{"formula": "ordered GaAs0.4Sb0.6", "sg": "R3m, No. 160", "xc": "vdW-DF", "calculated band gap [eV]": 0.0}
{"formula": "Mo1 S6 Ti1 V1", "sg": "P3m1, No. 156", "xc": "LDA", "net moment [μB/atom]": 0.0}
{"formula": "InAlCl6", "sg": "C2", "xc": "LDA", "calculated smallest direct gap [eV]": 3.707}
{"formula": "Cr4MgGa", "sg": "P4/nmm", "case": "on the lattice of Cr4AlGa", "xc": "PBEsol", "remark": "doubtful", "density of states within about 0.4 eV of the Fermi level [states/eV per atom]": 0.667, "spin polarisation near the Fermi level [%]": 6.01, "largest spin moment on one atom [μB]": 0.889}
{"formula": "Cu1 P1 Se1 Te1", "sg": "R3m, No. 160", "xc": "r2SCAN", "volume [Å³/atom]": 24}
{"formula": "ordered In0.25Sc0.75N", "sg": "R3m, No. 160", "case": "+2.4% biaxial strain in the (0001) plane", "xc": "GW (G₀W₀@r2SCAN)", "calculated band gap [eV]": 2.6}
{"formula": "Fe15 Pt1", "sg": "Pm-3m, No. 221", "case": "-1% uniaxial strain along [001]", "xc": "MACE-MPA-0 (machine-learned potential)", "energy relative to the unstrained cell [meV/atom]": 0.555, "uniaxial stress, positive in tension [GPa]": -1.479}
{"formula": "Hf3ZrSe3Te5", "sg": "P3m1", "case": "at 2 GPa", "xc": "HSE06+D3(BJ)", "volume [Å³/atom]": 25}
{"formula": "C7H8O2Se", "sg": "P-1", "xc": "rVV10", "mean electron mass [m_e]": 2.27}
{"formula": "O4 Sn2 Ti1", "sg": "P42/mbc, No. 135", "case": "+1.5% uniaxial strain along [110]", "expt.": "unstrained O4 Sn2 Ti1 (P42/mbc): band gap 1.5 eV (powder, surface photovoltage spectroscopy)", "xc": "GLLB-SC", "calculated band gap [eV]": 2.0}
{"formula": "AgNiI4", "sg": "C2", "case": "+4.5% shear strain between [010] and [100]", "xc": "WC", "largest spin moment on one atom [μB]": 1.139}
{"formula": "Ca1 Fe1 O6 Sb2", "sg": "R3, No. 146", "case": "on the lattice of CaFeBi2O6", "xc": "OFR2", "net moment [μB/atom]": 0.4}